RhAs3 (Im-3), (100) face by r2SCAN+rVV10 → work function 5.10 eV
Zr4CoBi2 (I4/mcm) by r2SCAN+rVV10 → energy of formation -0.43 eV per atom
Cu16Fe7InSn8Se32 (I-42m), (101) face by DFT-r2SCAN → surface energy 0.49 J/m²
HfZr15O32 (I-42m), (112) face by DFT-r2SCAN → surface energy 1.28 J/m²
ZrTi3 (P63/mmc), (11-21) face by DFT-r2SCAN → surface energy 2.11 J/m²
anti-CdCl2-type Y2C by DFT-r2SCAN → largest atomic moment 0.02 μB, magnetisation 0.05 T, size of the spin polarisation at Fermi level 4 %
Bi12SnO20 (I23), Al-on-Bi substitution by r2SCAN, against HSE06's band edges → defect's acceptor level, above the valence-band top 2.65 eV, defect's deepest level, from the nearer band edge 0.86 eV, peak of the defect's emission 1.20 eV, defect's classical barrier to capture 0.34 eV
Mg7Zn16BiAs16 (C2/m) by B3LYP → energy of formation -0.35 eV per atom
RuW7S16 (Cm), ISPIN = 1 by HSE06+D3 → volume 16.8 Å³ per atom
Y3SiO (Pnma) by DFT-r2SCAN → elongation of the equilibrium shape 1.01, flatness of the equilibrium shape 1.04, share of the equilibrium shape on its main form of face 20 %, mean surface energy of the equilibrium shape 1.134 J/m², formation energy of a 5 nm particle -1.450 eV per atom, sphericity of the equilibrium shape 0.97
TeSO4 (Cc), P on S's site by r2SCAN, against HSE06's band edges → defect's deepest level, from the nearer band edge 2.07 eV, dopant acceptor level above the valence-band top 2.07 eV
Sc3GaO (Pm-3m), (111) surface by DFT-r2SCAN → surface energy 1.39 J/m²
ThMn4Al8 (I4/mmm) by DFT-r2SCAN → density 5.34 g/cm³, energy above competing phases -5 meV/atom, cohesive energy 4.01 eV/atom, states at Fermi level 0.44 per eV per atom
Rh31Cu (Pm-3m), ISPIN = 1 by DFT-r2SCAN → energy of formation 0.01 eV per atom
V3CrIr4 (Cmmm) by DFT-r2SCAN → volume 13.7 Å³ per atom
Mg5Pd6Si (Cmmm) by DFT-r2SCAN → energy of formation -0.70 eV per atom
PbSi7 (P-43m) by DFT-PBEsol → net moment 0.00 μB per atom
TiS2 (R-3m), (0001) face by r2SCAN+rVV10 → surface energy 0.11 J/m²
CaMn3(P2O7)2 (P21/c) by r2SCAN+U → calculated least direct gap 4.36 eV
CuAu-ordered Ga2SbAs by r2SCAN+rVV10, Reuss's bound at 300 K → Reuss bulk modulus at 300 K by r2SCAN 62.0 GPa
Pb2SbI (R-3m), N interstitial by a hydrogen-like model (on r2SCAN+rVV10's band mass) (remark: a hydrogen-like estimate) → defect's acceptor level, above the valence-band top 0.00 eV, defect's deepest level, from the nearer band edge 0.00 eV
BiTeS (P21/c) by r2SCAN+rVV10 → net moment 0.00 μB per atom
MgPt5Ge (P4/mmm) by DFT-r2SCAN → net moment 0.00 μB per atom
β′-AgZn (Pm-3m) by revTPSS → volume 15.1 Å³ per atom [measured: volume = 15.72 Å³/atom (diffraction)]